* Al3PAs2 (space group P3m1), on the lattice of Ga3PAs2: PBEsol G_Hill 41.59 GPa, VRH-averaged elastic modulus E 106.5 GPa, stiffness matrix element C11 144.4 GPa, stiffness matrix element C12 53.08 GPa, stiffness matrix element C13 44.09 GPa
* wurtzite AlN: SevenNet-0 (machine-learned potential) G_Hill 101.5 GPa, VRH-averaged elastic modulus E 259.4 GPa, stiffness matrix element C11 343.0 GPa, stiffness matrix element C12 147.8 GPa, stiffness matrix element C13 110.5 GPa, stiffness matrix element C33 325.9 GPa [lab value: shear modulus = 131 GPa (ceramic, average over several tests, plate impact tests), Young's modulus = 330 GPa (commercial ceramic), C11 = 411 GPa (wurtzite, single crystal, Brillouin scattering), C12 = 149 GPa, C13 = 100 GPa (wurtzite, 300 K), C33 = 395 GPa (hexagonal, single crystal, 298 K)]
* Au₂Ba₃O₆ (space group I4/mmm, no. 139): MACE-MPA-0 (machine-learned potential) G_Hill 27.01 GPa, VRH-averaged elastic modulus E 72.81 GPa, stiffness matrix element C11 126.4 GPa, stiffness matrix element C12 73.89 GPa, stiffness matrix element C13 58.89 GPa, stiffness matrix element C33 94.88 GPa
* zinc-blende GeSi: PET-OMat-S (machine-learned potential) G_Hill 53.24 GPa, VRH-averaged elastic modulus E 128.3 GPa, total energy with respect to the Pm structure -0.99 meV atom⁻¹, Poisson's ratio from the Hill-averaged bulk and shear moduli 0.205, H_V (empirical estimate) 8.039 GPa, polycrystalline P-wave velocity 6.135 km s⁻¹
* Cu (space group Fm-3m): PET-OMat-S (machine-learned potential) G_Hill 48.91 GPa, VRH-averaged elastic modulus E 131.9 GPa, stiffness matrix element C11 177.8 GPa, stiffness matrix element C12 128.8 GPa, stiffness matrix element C44 77.50 GPa, Poisson's ratio from the Hill-averaged bulk and shear moduli 0.349 [lab value: shear modulus = 46.4 GPa (polycrystal, 293 K, annealed electrolytic copper), Young's modulus = 125 GPa (annealed), C11 = 168.4 GPa (single crystal, 300 K), C12 = 121 GPa (single crystal, 300 K), C44 = 75 GPa (cubic, single crystal, 298 K), Poisson's ratio = 0.33 (polycrystal, cast)]
* Fe₃Pb₂ (space group R-3m, no. 166): PET-OMat-S (machine-learned potential) G_Hill 31.90 GPa, VRH-averaged elastic modulus E 83.69 GPa, stiffness matrix element C11 128.5 GPa, stiffness matrix element C12 70.59 GPa, stiffness matrix element C13 41.39 GPa, stiffness matrix element C33 111.3 GPa
* Al3As2Sb (space group Imm2): MACE-MPA-0 (machine-learned potential) G_Hill 30.44 GPa, VRH-averaged elastic modulus E 79.46 GPa
* InYAl2N4 (space group Pm): PET-OMat-S (machine-learned potential) G_Hill 64.51 GPa, VRH-averaged elastic modulus E 167.4 GPa, Poisson's ratio from the Hill-averaged bulk and shear moduli 0.298, polycrystalline P-wave velocity 6.799 km s⁻¹, transverse elastic wave velocity in the polycrystal 3.649 km s⁻¹, θ_D from elastic constants 510.2 K
* ZnHg3Te4 (space group Cm): MACE-MPA-0 (machine-learned potential) G_Hill 14.36 GPa, VRH-averaged elastic modulus E 37.95 GPa, Poisson's ratio from the Hill-averaged bulk and shear moduli 0.321, polycrystalline P-wave velocity 2.797 km s⁻¹, transverse elastic wave velocity in the polycrystal 1.436 km s⁻¹, θ_D from elastic constants 146.3 K
* MoNb5N6 (space group P-6m2): PET-OMat-S (machine-learned potential) G_Hill 169.2 GPa, VRH-averaged elastic modulus E 431.6 GPa, stiffness matrix element C11 531.0 GPa, stiffness matrix element C12 229.3 GPa, stiffness matrix element C13 193.1 GPa, stiffness matrix element C33 595.4 GPa
* FeB-type TiSi (space group Pnma): PET-MAD-S 1.6 (machine-learned potential) G_Hill 94.81 GPa, VRH-averaged elastic modulus E 231.3 GPa, Poisson's ratio from the Hill-averaged bulk and shear moduli 0.220, polycrystalline P-wave velocity 7.876 km s⁻¹, transverse elastic wave velocity in the polycrystal 4.721 km s⁻¹, θ_D from elastic constants 633.0 K [lab value: Young's modulus = 264 GPa (polycrystal, nanoindentation at 50 mN)]
* Ba₂O₆TaTi (space group P4/mmm, no. 123): MACE-MPA-0 (machine-learned potential) G_Hill 86.58 GPa, VRH-averaged elastic modulus E 217.5 GPa, stiffness matrix element C11 256.8 GPa, stiffness matrix element C12 78.59 GPa, stiffness matrix element C13 94.76 GPa, stiffness matrix element C33 291.3 GPa